Simulation summary

palmierite-type Ba3Nb2O8 in R-3m, +0.5% biaxial strain in the (0001) plane by r2SCAN meta-GGA → cell length a 6.090 Å, c-axis lattice parameter 21.28 Å, density 5.290 g cm⁻³, mean nearest-neighbour distance 2.030 Å, minimum distance from Ba to its nearest neighbors 2.564 Å, longest center-to-vertex distance in the Ba coordination polyhedron 2.784 Å; vs lab value: unstrained Ba3Nb2O8 (R-3m): a = 6.048, c = 21.289 Å (diffraction)
carbon diselenide in Cmce, #64, at 3 GPa by r²SCAN+D3(BJ) → CBM effective mass 0.72 m_e
InMnVF6 in P312, -2.4% uniaxial strain along [11-20] by GGA-PBEsol → largest local magnetic moment (spin contribution) 4.117 μB, strain energy Es 0.232 meV atom⁻¹, σ_uniaxial (tensile > 0) -0.661 GPa
W4Ta in I4/m, #87 by r²SCAN+D3(BJ)-ATM+SOC → calculated band-gap energy 0.00 eV
Sn2Mn2Lu in I4/mmm, #139 by PET-OMat-S (machine-learned potential) (remark: not the ground state) → lowest zone-center optical phonon frequency (negative if imaginary) 58.41 cm⁻¹
dimorphite (tetraarsenic trisulfide) in Pnma, #62 by mBEEF → harmonic average of the effective mass of holes over crystal directions 2.170 m_e
Ga6NP4As in P3m1, #156 by GFN1-xTB (tight binding) → shear modulus (VRH average) 34.62 GPa, Young's modulus (Voigt–Reuss–Hill average) 88.96 GPa, C11 119.5 GPa, C12 51.85 GPa, C13 34.81 GPa, C33 138.2 GPa
Ir2InB in Cmcm by r2SCAN meta-GGA → density 15.32 g cm⁻³, mean nearest-neighbour distance 2.363 Å, cell length a 2.919 Å, unit-cell parameter b 13.12 Å, c-axis lattice parameter 5.773 Å, avg. NN distance at the In site (13 neighbors) 2.906 Å
CuAg3S2 in I4_1/a, #88, +1.6% biaxial strain in the (001) plane by DD-r²SCANH → absorption edge at α = 10 μm⁻¹ 2.619 eV, optical reflectivity at a wavelength of 589 nm 28.84 %, real part of the complex refractive index at 589 nm 3.316, real part of the complex refractive index at 193 nm 1.943, Im(ñ) at 193 nm 1.730
In2Si2O7 in Fd-3m, at 10 GPa by GGA-PBEsol → volume per atom 9.3 Å³ per atom; vs lab value: In2Si2O7 (C2/m) at ambient pressure: volume = 11.89 Å³/atom (300 K, diffraction)
RuLaBa2O6 in R-3, #148, +1.6% uniaxial strain along [1-100] by HSE06 hybrid DFT → volume per atom 15.6 Å³ per atom; vs lab value: unstrained RuLaBa2O6 (P-1): volume = 15.59 Å³/atom (diffraction)
GaAlCo2Fe2Ti2 in P-4m2, #115, on the lattice of Ti2Fe2Ir2AlGa by HSEsol → calculated band-gap energy 1.11 eV
SiSb2Te4 in R3m, R3m order with 30% unlike pairs by PET-OMAD-S (machine-learned potential) (remark: doubtful: it includes the strain energy of another functional's geometry) → relative energy taking the R-3m atomic ordering with 40% unlike-species pairs as zero -1.033 meV atom⁻¹
Hg2Zn2SeTe3 in P-4m2 by GW (G0W0 from HSE06) → calculated band-gap energy 0.77 eV
wurtzite zinc sulphide in P6_3mc, #186, +3% biaxial strain in the (11-20) plane by AM05 → CBM effective mass 0.17 m_e; vs lab value: unstrained ZnS (P63mc): electron mass = 0.28 m_e (experimental value quoted from Madelung's 1992 compilation)
Al5Co3Ti in Imm2, #44, on the lattice of TiPt3Al5 by r2SCAN meta-GGA → DOS within ~0.2 eV of EF 0.820 states/eV per atom